Compound, Symmetry, System, Method, Remark, Result, experiment
iron oxide FeO, C2/c, -, r2SCAN+U, -, formation energy -1.42 eV per atom, "FeO (Fm-3m): formation enthalpy -272 kJ/mol, or -1.41 eV/atom (powder, tabulated thermochemical value)"
barium ruthenium hydride Ba2RuH6, Fm-3m, -, r2SCAN, -, Bader charge of H -0.51 e, -
ScAlCO, P63mc, -, r2SCAN, -, volume 11.6 Å³ per atom, "ScAlCO (R-3m): volume 11.55 Å³/atom (293 K, diffraction)"
yttrium carbide Y3C2, P-3m1, -, r2SCAN, -, formation energy -0.42 eV per atom, -
lutetium tantalum niobium oxide Lu3TaNb2O12, P1, ISPIN = 1, r2SCAN+rVV10, -, density 8.59 g/cm³; cohesive energy 7.32 eV/atom, -
barium europium niobium oxide Ba2EuNbO6, I4/m, -, r2SCAN, -, formation energy -3.19 eV per atom, -
Fe2(NH3)2N3H3, R32, -, r2SCAN, -, volume 9.4 Å³ per atom, -
thallium hafnium chloride Tl2HfCl6, Fm-3m, -, r2SCAN, -, electronic permittivity by r2SCAN 3.69, -
Cs2Ag2GeTe4, Ibam, -, r2SCAN+rVV10, -, formation energy -0.59 eV per atom, -
SrCuAlS3, Cmcm, -, r2SCAN+rVV10, -, net magnetic moment 0.00 μB per atom, -
lithium strontium nitride LiSrN, Pnma, -, r2SCANh, -, theoretical band gap 1.71 eV, -
Ca-Ni-Zn compound CaNi2Zn3, P6/mmm, -, PBE, -, bulk modulus 88 GPa, -
cesium copper oxide CsCuO2, C2/c, -, r2SCAN+U, -, volume 22.0 Å³ per atom, CsCuO2 (Cmcm): volume 21.59 Å³/atom (diffraction)
RaBaPo2, P-3m1, -, r2SCAN, -, density 6.59 g/cm³; energy above competing phases 74 meV/atom; cohesive energy 3.72 eV/atom, -
thorium manganese copper germanide ThMn2CuGe, I4mm, -, r2SCAN, -, theoretical band gap 0.00 eV, -
Ba2TaO3N, P4/nmm, -, PBE, -, net magnetic moment 0.00 μB per atom, -
cesium vanadium iodide CsVI3, P6_3/mmc, -, r2SCAN+U+rVV10, -, density 4.87 g/cm³; energy above competing phases -28 meV/atom, -
cesium silver fluoride Cs2Ag2F9, I-42m, -, r2SCAN, -, theoretical least direct gap 1.09 eV, -
hexagonal Ni3Sn, -, -, PBE, -, net magnetic moment 0.00 μB per atom, -
sodium cobalt nickel arsenide Na2Co3Ni9As7, P-6, -, r2SCAN, -, density 7.53 g/cm³; energy above competing phases 18 meV/atom; cohesive energy 4.03 eV/atom; states at Fermi level 0.48 per eV per atom, -
Eu2(CN2)Cl2, C2/m, -, r2SCAN, -, shear modulus 19 GPa; Young's modulus 51 GPa, -
Th-Co-Zn compound ThCo3Zn2, P6/mmm, "double counting: fixed, kelvin: 600", "PBEsol+DMFT at 600 K with a fixed double counting, paramagnetic", -, "paramagnet's gap by DMFT 0.0 eV; mass enhancement by DMFT 1.9; electronic heat capacity coefficient γ by DMFT, per formula unit 32.9 mJ/(mol K²); paramagnet's largest lasting local moment along one axis by DMFT 0.5 μB; largest instantaneous local moment along one axis by DMFT 1.51 μB", -
lithium gold oxide Li3AuO3, P4_2/mnm, -, HSEsol, -, formation energy -1.42 eV per atom, -
lanthanum aluminum rhodium sulfide La2AlRhS6, P2_1/c, -, PBE, -, formation energy -1.43 eV per atom, -
lanthanum nickel oxide La3Ni2O6, I4/mmm, -, r2SCAN, the magnetic order is undecided, net magnetic moment 0.10 μB per atom, -
Li6OS2, P-3m1, -, PBE, -, volume 13.0 Å³ per atom, -
titanium nickel hydride TiNiH, Pmma, "double counting: fixed, kelvin: 600", "PBEsol+DMFT at 600 K with a fixed double counting, paramagnetic", -, "paramagnet's gap by DMFT 0.0 eV; mass enhancement by DMFT 1.4; electronic heat capacity coefficient γ by DMFT, per formula unit 13.0 mJ/(mol K²); paramagnet's largest lasting local moment along one axis by DMFT 0.3 μB; largest instantaneous local moment along one axis by DMFT 1.66 μB", -
Rb3LuBr6, R-3c, -, DD-r2SCANH with spin-orbit coupling, -, theoretical band gap 7.53 eV, -
GeH3Cl, Cmc21, -, r2SCAN+D4, -, density 2.29 g/cm³; energy above competing phases 46 meV/atom, -
Ni2ScSbO6, R3, -, r2SCAN, -, shear modulus 90 GPa; Young's modulus 234 GPa, -
potassium vanadium arsenide K2VAs2, Ibam, -, r2SCAN, -, largest atomic moment 1.35 μB; magnetisation 0.00 T; lead of parallel spins over the best other order -1 meV per magnetic atom, -
yttrium manganese palladium oxide YMn2PdO6, Cmmm, -, r2SCAN, -, formation energy -2.18 eV per atom, -